[PBEsol] ZnAl2GeO6 (P4/mmm): V/N = 10.4 A^3/atom
[r2SCAN] epsilon-dititanium nitride: V/N = 12.3 A^3/atom; vs experimental value: volume 12.37 Å³/atom (diffraction)
[PBEsol] YFeIn (C2/m, monoclinic): V/N = 20.3 A^3/atom
[MACE-MPA-0 (machine-learned potential)] CoPtCuAl6 (P4mm, tetragonal): V/N = 16.2 A^3/atom